We ran PBE+D3 on manganocolumbite (Nb2MnO6) (remark: D3 may have made this false) and found that its lattice parameter along the a axis is 14.379 Å, its cell parameter along the b axis is 5.779 Å and its unit-cell parameter c is 5.076 Å. In the lab, Nb2MnO6 (Pbcn) shows a = 14.424, b = 5.761, c = 5.084 Å (diffraction, on the paper's own axes).

When cesium cadmium telluride (Cs2Cd3Te4) (space group Ibam) is calculated with optB86b-vdW, the lattice parameter along the a axis is 6.723 Å, the cell parameter along the b axis is 13.170 Å and the unit-cell parameter c is 15.406 Å. As measured, it has a = 6.667, b = 13.01, c = 15.39 Å (diffraction, on the paper's own axes).

When Ta2K3AsS11 (space group Cc) is calculated with HSE06+D3, the lattice parameter along the a axis is 14.115 Å, the cell parameter along the b axis is 12.158 Å, the unit-cell parameter c is 9.324 Å and the interaxial angle β is 100.42 °.

When Hg3Bi2S2Cl8 (space group C2/m) is calculated with r2SCAN, the lattice parameter along the a axis is 13.111 Å, the cell parameter along the b axis is 7.505 Å, the unit-cell parameter c is 9.388 Å and the interaxial angle β is 117.16 °. Measurements on it find a = 12.938, b = 7.383, c = 9.261 Å (on the paper's own axes).